Within PBEsol, AlB2-type ZrB2 is found to have an E_f of -1.08 eV atom⁻¹. In the lab, it shows a formation enthalpy of -78 kcal/mol (hexagonal). Within r²SCAN, La4Cu6MnS10 (P-1, No. 2) is found to have an E_f of -1.44 eV atom⁻¹. Zn4Si2O7(OH)2·H2O (Imm2) was studied in vdW-DF2, where its E_f equals -1.84 eV atom⁻¹. Measurements on it find a formation enthalpy of -3865 kJ/mol for Zn4Si2H4O10, or -2.003 eV/atom (298.15 K, melt solution calorimetry). La5Ge3 (P63/mcm, No. 193) was studied in PBEsol, where its E_f equals -0.69 eV atom⁻¹.